Crystal	Symmetry	experiment	Functional	Remark	ΔEf [eV per atom]
Na4BaP2	R-3m	-	PET-MAD-S 1.6 (machine-learned potential)	-	-0.68
Ge3Si2C	P3m1	-	HSE06	-	0.37
Sr6S5Se	C2/m	-	r2SCAN+D3(BJ)-ATM	-	-2.53
Ba3Sc4O9	R-3m	-	LDA	doubtful: it includes the strain energy of another functional's geometry	-3.65
K2CaMg2Te4	C2/m	-	MACE-MPA-0 (machine-learned potential)	-	-1.17
Pb2Zn2SSe3	R3m	-	r2SCAN+rVV10	-	-0.60
Li3Ta2BiO9	P-3m1	-	optB88-vdW	doubtful: it includes the strain energy of another functional's geometry	-2.26
Sb2Ga2PAs3	Pmm2	-	HSE06	-	0.12
La4SeS3Cl4	Pm	-	HSE06	-	-2.47
Cu3GaS4	I-42m	-	MACE-MPA-0 (machine-learned potential)	-	-0.41
BaLu2Se3	P-3m1	-	MACE-MPA-0 (machine-learned potential)	-	-1.75
BaSr3Ni4Si4	I4mm	-	r²SCAN	-	-0.52
In2SnI4	C2/m	-	HSE06	-	-0.58
TiTaWPt	P4mm	-	HSE06	doubtful: it includes the strain energy of another functional's geometry	-0.50
Sc2Zr2Cd	I4/mmm	-	revTPSS	doubtful: it includes the strain energy of another functional's geometry	-0.13
CaCuPtSi2	I-4m2	-	MS1	-	-0.59
CdNbPt2	P4/mmm	-	GGA-PBEsol	-	-0.56
CaMg2NP	P4/mmm	-	SCAN+rVV10	-	-1.01
Y2Ag5PtP2	Fmm2	-	PET-MAD-S 1.6 (machine-learned potential)	-	-0.54
ScInWO6	P-31c	-	LDA	doubtful: it includes the strain energy of another functional's geometry	-2.73
Li4CdN2	R-3m	-	r²SCAN	doubtful	-0.35
tetragonal WO3	P4/ncc	WO3 (P21/c): formation enthalpy -842.9 kJ/mol	r²SCAN	-	-2.31
Li2PtO3	C2/m	-	HSE06	-	-1.42
TaNbWMo3	Pm	-	GGA-PBEsol	doubtful: it relaxed to a cell whose proportions differ from the given one's by over 8%	-0.14
Ca2RuIrGaSi	Pmm2	-	LAK	doubtful: it includes the strain energy of another functional's geometry	-0.68
HfZrZnIn	I4/mmm	-	r²SCAN	-	-0.28
ordered YSi0.75Ge1.25	C2	-	BEEF-vdW	-	-0.47
MgLaRu2Ge2	P4mm	-	HSE06	-	-0.68
Al4N3Sb	Pmm2	-	PBEsol+D3(BJ)	-	-0.89
Y3AuAg2	P-3m1	-	LAK	-	-0.45
SrPtAl2	R3m	-	BEEF-vdW	-	-0.71
ScZr3N	Pm-3m	-	r²SCAN	-	-0.79